Computed values

Within r²SCAN, Ho5Pt2Te2 in Cmcm is found to have a cell volume per atom of 26.1 Å^3/atom.

Within r²SCAN, TlAlSiO4 in P2_1/c is found to have a cell volume per atom of 15.1 Å^3/atom. As measured, TlAlSiO4 (P21/c) has a volume of 15.04 Å³/atom (diffraction).

Within r²SCAN, CaHfTeO6 in P312 is found to have a cell volume per atom of 13.6 Å^3/atom.

LaMn6Ge6 in Cmmm was studied in r²SCAN, where its cell volume per atom equals 16.6 Å^3/atom.

Li3La2(BO3)3 in P2_1/c was studied in r²SCAN, where its cell volume per atom equals 10.7 Å^3/atom.

Y3Cu2Al7 in R-3m was studied in r²SCAN, where its cell volume per atom equals 18.3 Å^3/atom.

NaLiNi2I2O12 in P2 was studied in r2SCAN+U+rVV10, where its cell volume per atom equals 11.3 Å^3/atom.

PbGe7 in P-43m was studied in DFT-LDA, where its cell volume per atom equals 24.2 Å^3/atom.

Within r²SCAN, Cr3Ir7 in C2/m (no spin) is found to have a cell volume per atom of 13.4 Å^3/atom.

Within r²SCAN, BaRu2O6 in P-31m is found to have a cell volume per atom of 14.9 Å^3/atom.

Within r²SCAN, MnRu6Si5 in Cmmm is found to have a cell volume per atom of 12.5 Å^3/atom.

Within r²SCAN, Na3CuO2 in P42/mnm is found to have a cell volume per atom of 16.7 Å^3/atom.

Ho2NiIn in Cmcm was studied in r²SCAN, where its cell volume per atom equals 23.1 Å^3/atom.

Within HSE, Ti3SnO8 in Cmmm is found to have a cell volume per atom of 10.7 Å^3/atom.

Ba2Pd8As in Amm2 was studied in r²SCAN, where its cell volume per atom equals 19.9 Å^3/atom.

Within r²SCAN, CeNiC2 in Amm2 is found to have a cell volume per atom of 13.2 Å^3/atom.

NbReSi in P-62m was studied in r²SCAN, where its cell volume per atom equals 14.8 Å^3/atom.

In27As26N in P1 was studied in HSE, where its cell volume per atom equals 27.8 Å^3/atom.

Co11ZnGa24 in I4/mmm was studied in r²SCAN, where its cell volume per atom equals 14.9 Å^3/atom.

Within r2SCAN+U, Ca16InV15O48 in P-1 is found to have a cell volume per atom of 10.9 Å^3/atom.

ThPb3 in Pm-3m was studied in r²SCAN, where its cell volume per atom equals 29.3 Å^3/atom. As measured, it has a volume of 28.68 Å³/atom (diffraction).

Within r2SCAN+rVV10, Sm4Cu5P7 in I-42m is found to have a cell volume per atom of 17.3 Å^3/atom.

Tb2NiAs2 in P6_3/mmc was studied in r²SCAN, where its cell volume per atom equals 20.7 Å^3/atom.

Rh16NbW7O48 in Fmmm was studied in r²SCAN, where its cell volume per atom equals 10.8 Å^3/atom.

LiAsN2 in Pna2_1 was studied in r²SCAN, where its cell volume per atom equals 10.8 Å^3/atom.

Ag16Al15SbSe8S24 in P1 was studied in HSE, where its cell volume per atom equals 22.5 Å^3/atom.

Within r2SCAN+rVV10, K3BiTe3 in P2_13 is found to have a cell volume per atom of 38.7 Å^3/atom. As measured, it has a volume of 39.82 Å³/atom (diffraction).

Zr3InS in Cmcm was studied in r2SCAN+rVV10, where its cell volume per atom equals 20.9 Å^3/atom.

PdSnSe in P2_13 was studied in r2SCAN+rVV10, where its cell volume per atom equals 20.9 Å^3/atom.

Hg2GeTe4 in I-4 was studied in r2SCAN+rVV10, where its cell volume per atom equals 32.7 Å^3/atom.

Within r²SCAN, Ca2Pd6Sb in C2/m is found to have a cell volume per atom of 19.1 Å^3/atom.

Within r2SCAN+U+rVV10, InCrO3 in Pnma is found to have a cell volume per atom of 10.4 Å^3/atom.